Computed values

- TaVO5 (Pnma): PBE+U average volume per atom 17.1 Å3/atom [expt.: volume = 16.19 Å³/atom (diffraction)]
- ZrTi5CrN7 (I4mm), +2.4% [001]/[100] shear strain: PBEsol ⟨d_NN⟩ 2.054 Å, minimum first-shell coordination distance d_min of Ti 1.962 Å, distance from titanium to the furthest atom in its first coordination sphere 2.313 Å
- wurtzite AlN, +2% [11-20] uniaxial strain: MEAM (force field) (remark: without LO-TO splitting) highest optical phonon frequency at Γ 810 cm⁻¹ [expt.: AlN (F-43m): highest zone-centre phonon = 646 cm⁻¹ (film, infrared spectroscopic ellipsometry)]
- Nb3Co3SnGeSi2 (Pm): PET-OMat-S (machine-learned potential) average volume per atom 15.8 Å3/atom
- SnPtMn (P4_2/mmc): PBEsol density of states N(E) averaged over approximately E_F ± 0.2 eV 0.478 states/eV per atom, spin polarization around the Fermi energy -17.12 %, maximum local spin moment 3.946 Bohr magnetons [expt.: SnPtMn (cubic half-Heusler, F-43m): ordered moment = 3.52 μB (for Mn, 2 K, powder neutron diffraction)]
- Sr2ScMnO5F (Pmmm): MACE-MPA-0 (machine-learned potential) (remark: not the ground state; without LO-TO splitting) highest optical phonon frequency at Γ 672 cm⁻¹
- GaCuPt (F-43m): PET-OMat-S (machine-learned potential) ΔH_f -0.13 eV per atom
- FeSe, two-dimensional structure, uniaxially strained by -1% along a shortest lattice vector: PW91 (remark: doubtful) density of states N(E) averaged over approximately E_F ± 0.2 eV 0.720 states/eV per atom
- wurtzite BeS (P6_3mc): PBEsol (remark: without LO-TO splitting) highest optical phonon frequency at Γ 609 cm⁻¹
- TaLaSn2O6 (C2/m): SevenNet-l3i5+D3(BJ) (machine-learned potential) ΔH_f -2.35 eV per atom
- CoSBr, sheet: LDA ⟨d_NN⟩ 2.243 Å, out-of-plane distance between the outermost atoms 5.329 Å, cell length a 3.324 Å, b 4.293 Å, mean bond length between the Co site and its 6 nearest neighbours 2.254 Å
- stishovite (SiO2) (P4_2/mnm): PBEsol (remark: doubtful: it includes the strain energy of another functional's geometry) ΔH_f -2.82 eV per atom [expt.: formation enthalpy = -874.4 kJ/mol (stishovite, 298 K)]
- BiAgEu (P6_3/mmc): LDA maximum local spin moment 6.732 Bohr magnetons
- SiGe (P-3m1), biaxially strained by -1.2% in the (0001) plane: GFN1-xTB (tight binding) elastic strain energy 3.606 meV per atom, mean biaxial stress (tension positive) -2.118 GPa
- VNb2TaO8 (P2/m), -1.5% biaxial strain in the (100) plane, other dimensions held: PBE spin polarization around the Fermi energy 33.92 %
- Pb3LiCs2I9 (P-3m1): PBE softest optical mode frequency at q = 0 (negative if unstable) -151.3 cm⁻¹
- CoFe4 (Fmmm), -1.5% [100] uniaxial strain: PET-OMat-S (machine-learned potential) average volume per atom 11.4 Å3/atom
- In2LaSiGe (I4mm): SevenNet-0 (machine-learned potential) ΔH_f -0.33 eV per atom
- wurtzite ZnS, -1.2% [11-20] uniaxial strain: PET-OMAD-S (machine-learned potential) average volume per atom 19.1 Å3/atom [expt.: unstrained ZnS (P63mc): volume = 19.81 Å³/atom (diffraction)]
- AlIn3N4 (Pm): PBE mean bond length between the In site and its 4 nearest neighbours 2.174 Å
- Ga2PAs (P3m1), biaxially strained by -3% in the (10-10) plane: PET-OMat-S (machine-learned potential) average volume per atom 21.4 Å3/atom
- BiSb3Se3Te3, two-dimensional structure: HSE06@PBE calculated E_g 0.93 eV
- rock salt SnS (Fm-3m), at the lattice parameters of PbS: r2SCAN speed of sound (longitudinal, polycrystalline) 4.136 km s⁻¹, aggregate shear-wave velocity V_S 2.487 km s⁻¹, Debye temperature from elastic constants 274.9 K [expt.: unstrained SnS (Pnma): longitudinal speed of sound = 3715 m/s, or 3.715 km/s (ultrasonic pulse echo), transverse speed of sound = 1701 m/s, or 1.701 km/s (ultrasonic pulse echo), Debye temperature = 198 K (from elastic constants, ultrasonic pulse echo)]
- Al3P2As (P3m1), +6.75% [1-100]/[11-20] shear strain: GW (G0W0@LDA) calculated E_g^dir 2.592 eV